Simulation summary

Ga6NP3As2 (No. 6)
functional: MS0
theoretical band gap: 0.00 eV

ReTiSe4 (No. 65)
functional: PET-MAD-S 1.6 (machine-learned potential)
lowest optical phonon at the zone centre (negative if imaginary): -35.82 cm⁻¹

MnGaAl2 (No. 139)
functional: HSE12s
density of states within about 0.2 eV of the Fermi level: 0.361 states/eV per atom
spin polarisation near the Fermi level: -15.32 %
largest spin moment on one atom: 4.381 μB

V3BC3 (No. 44)
functional: PET-OMat-S (machine-learned potential)
volume: 8.1 Å³ per atom

ordered InTe0.5Se0.25S0.25 (No. 160)
functional: r2SCAN+D3(BJ)
energy of formation: -0.55 eV per atom

SrHgGeSe4 (No. 40), at 1 GPa
functional: HLE16
theoretical smallest direct gap: 1.820 eV
experiment: SrHgGeSe4 (Ama2) at ambient pressure: optical gap = 2.42 eV (at an unstated temperature)

NiPtBi3 (No. 11)
functional: DFT (r2SCAN)
density of states within about 0.2 eV of the Fermi level: 0.486 states/eV per atom

C6H12N2PdS4 (No. 2)
functional: HSE06+D3
longest distance from Pd to its first shell of neighbours: 2.328 Å

ordered Cs0.5Rb1.5Cd2OSe2 (No. 1)
functional: mTASK
theoretical band gap: 3.33 eV

1T-hafnium diselenide, +1.5% uniaxial strain along [0001]
functional: r2SCAN+D3(BJ)
hole mass (harmonic mean over directions): 0.273 m_e
energy relative to the unstrained cell: 0.494 meV/atom
uniaxial stress, positive in tension: 0.486 GPa

Zr6CuBi2 (No. 189)
functional: vdW-DF-cx
volume: 22.0 Å³ per atom

Hf3SiO (No. 63), at 1.5 GPa
functional: DFT (PBEsol)
density of states within about 0.2 eV of the Fermi level: 0.306 states/eV per atom

In2O3 (C2/m), +3% biaxial strain in the (001) plane
functional: GW (G₀W₀@r2SCAN)
theoretical smallest direct gap: 1.793 eV
experiment: unstrained In2O3 (Ia-3): optical gap = 3.7 eV

SrAuO2 (No. 12), -0.5% uniaxial strain along [010]
functional: mBJ
remark: doubtful
mean electron mass: 0.70 electron masses

C2H2Cl4 (No. 14)
functional: HSE06+D3(BJ)
remark: doubtful
mean electron mass: 1.48 electron masses

Mn2GeBr6 (No. 162), P-31m order with 33% unlike pairs
functional: hybrid DFT (HSE06)
largest spin moment on one atom: 4.573 μB